Q: What does r²SCAN give for hexagonal Gd2O3?
A: The volume is 14 Å^3/atom.
In the lab, Gd2O3 (Ia-3) shows a volume of 15.70 Å³/atom (diffraction).

Task: estimate the PBEsol result for orthorhombic titanium oxide (TiO2) (Pnma) ([100], [001] shear strain component = +0.75%).
Answer: mean nearest-neighbor separation 1.824 Å, shortest bond length from O to its first coordination sphere 1.769 Å and longest O–X distance (X = first-shell neighbor) 1.976 Å